DFT results

Crystal	Symmetry	Case	Method	Remark	Result	experiment
monoclinic SSeSn	C2/m, no. 12	two-dimensional crystal, 1-layer slab	HSE06@PBE	-	theoretical band gap 1.6 eV	SSeSn (alloy, P-3m1): band gap 1.59 eV (nanostructure, diffuse reflectance)
ClCrO	-	Se substitutional on Cl (Se_Cl) in a sheet, dopant: Se, 25%	HSE06	doubtful	EA 5.2 eV	-